First-principles data

DFT (r2SCAN) run on Mg2Pd (space group Fd-3m) (remark: metallic, and in good metals electrons carry most of the heat) finished: electronic thermal conductivity by Wiedemann Franz at 300 K = 44 W/(m K), bulk over shear modulus = 2.36, longitudinal sound speed = 4.97 km/s, transverse sound speed = 2.59 km/s, mean sound speed = 2.89 km/s, Debye temperature = 328 K, minimum lattice thermal conductivity = 0.82 W/(m K)
hybrid DFT (HSE06) run on AcSc(PO4)2 (space group P-3m1) finished: calculated least direct gap = 6.04 eV, calculated band gap with spin-orbit coupling = 6.05 eV, calculated least direct gap with spin-orbit coupling = 6.05 eV
r2SCAN+rVV10 run on CeYbPo3 (space group Cmcm) finished: states at the Fermi level = 1.19 per eV per atom
DFT (r2SCAN) run on VNiZn (space group Pmmn) finished: bulk modulus = 159 GPa
DFT (r2SCAN) run on Ba8Pt3Si43 (space group R32) finished: calculated band gap with spin-orbit coupling = 0.00 eV
DFT (r2SCAN) run on Ru4Rh2Pt3 (space group C2/m) finished: colour CIELAB (L*) = 91, colour CIELAB (a*) = 0.00, colour CIELAB (b*) = 1, colour CIELAB (C*) = 1
r2SCAN+rVV10 run on SrSb2F12 (space group P-1) finished: gap slope with pressure = -7.1 meV/GPa, calculated gap slope with log volume = 0.20 eV, calculated least direct gap slope with log volume = 0.33 eV, hydrostatic bulk modulus = 27.9 GPa
DFT (r2SCAN) run on Rb2LiPO4 (space group Cmc2_1) finished: electrons per atom (filled shells, Rb 4p) = 6.0, band centre from the valence band top (filled shells, Rb 4p) = -9.18 eV, electrons per atom (filled shells, P 3p) = 1.1, band centre from the valence band top (filled shells, P 3p) = -4.43 eV, electrons per atom (filled shells, O 2p) = 5.2, band centre from the valence band top (filled shells, O 2p) = -2.11 eV
hybrid DFT (HSE06) run on Nd2O3 (space group P-3m1) (remark: 4f levels left out) finished: calculated band gap = 5.26 eV [lab value: band gap = 4.7 eV (single crystal, optical absorption edge)]
r2SCAN+rVV10 run on Cs3Bi2NpSe6 (space group C2/m) finished: volume = 33.7 Å³ per atom
DFT (r2SCAN) run on Zr5Pb3S (space group P63/mcm) finished: formation energy = -0.77 eV per atom
DFT (r2SCAN) run on Ba3BiO6 (space group R-3) finished: net magnetic moment = 0.10 μB per atom